DFT results

At the DFT-PBE level, Th3Pt3Sb4 in #220 shows a formation energy per atom of -1.1 eV/atom. According to r2SCAN+D4, (PCl3)(P4O9) in #160 has a net spin moment of 0.0 μB per atom. According to an independent-particle absorption spectrum (r2SCAN+rVV10, shifted to HSE06's gap), Cs2CdI4 in #20 (gap: HSE06, wavelength: 589, thickness: 500) has a reciprocal dispersive power of 20.9. At the DFT-r2SCAN level, Fe4Co3Ni in R-3m shows a net spin moment of 2.3 μB per atom. At the PBE0 level, Na2Sr2NCl3 in R-3m shows a formation energy per atom of -1.7 eV/atom. According to DFT-PBE, Li2SiS3 in Cmc21 has a calculated electronic band gap of 3.0 eV. According to DFT-r2SCAN, Ba2NiTaO6 in #225 has a net spin moment of 0.1 μB per atom. In experiments on MgPdF6 (R-3), the volume is 12.06 Å³/atom (diffraction). According to DFT-PBE, MgPdF6 in R-3 has an atomic volume of 13 Å³/atom. According to DFT-HSE06, TiAs2Se5 in #5 has a calculated minimum direct band gap of 0.50 eV. According to r2SCAN+rVV10, Pb2ThXeO4 in #123 has a net spin moment of 0.0 μB per atom. According to DFT-PBE, SrLa2Sc2O7 in I4/mmm has an atomic volume of 14 Å³/atom. According to r2SCAN+rVV10, Pa2VO6 in P42/mnm has a formation energy per atom of -3.5 eV/atom. Experimentally, Rb3Sb (cubic) has a band gap of 1.0 eV (p-type photocathode) and a density of 3.64 g/cm³ (X-ray density). Experimentally, Rb3Sb (β, Fm-3m) has a band gap of 1.0 eV. At the HSEsol level, hexagonal Rb3Sb shows a calculated minimum direct band gap of 0.73 eV, a calculated band gap with SOC of 0.55 eV, a ρ of 3.32 g/cm3 and a decomposition energy (negative if stable) of -69 meV/atom. As measured, LiAlO2 (phase not stated) has a formation enthalpy of -1188.7 kJ/mol (298 K). At the DFT-r2SCAN level, LiAlO2 in #12 shows a formation energy per atom of -2.9 eV/atom. At the PBE+U level, MnPdCl6 in #148 shows an atomic volume of 23 Å³/atom. According to DFT-PBE, Ti3MoC2Se2 in #156 has a net spin moment of 0.0 μB per atom. At the r2SCAN+U level, Sr2FeSnO6 in #87 shows an atomic volume of 12 Å³/atom. According to r2SCAN+U+rVV10, Cs2TiVBr6 in #164 has a net spin moment of 0.0 μB per atom. At the r2SCAN+U+V (U and V by linear response) level, KNiCrF6 in #216 (element: Ni) shows a maximum atomic moment m_max within r²SCAN+U+V of 2.45 Bohr magnetons. According to DFT-r2SCAN, Na3NCl6 in C2/m has a calculated electronic band gap of 3.0 eV. According to DFT-r2SCAN, CaPt3Ge2 in #191 has a formation energy per atom of -0.7 eV/atom. At the DFT-r2SCAN level, SrCu2Te2 in P-3m1 shows a net spin moment of 0.0 μB per atom. According to DFT-PBE, Li2MnOTe in #123 has a maximum local magnetic moment of 3.60 Bohr magnetons, a saturation magnetisation μ_0M_s of 0.00 T and a FM stabilisation energy against the most favourable competing order of -176 meV per magnetic atom. At the DFT-r2SCAN level, GdAg4In in F-43m shows a maximum local magnetic moment of 7.13 Bohr magnetons, a saturation magnetisation μ_0M_s of 0.00 T, an absolute value of the spin polarization at EF of 0.0 % and a FM stabilisation energy against the most favourable competing order of -10 meV per magnetic atom.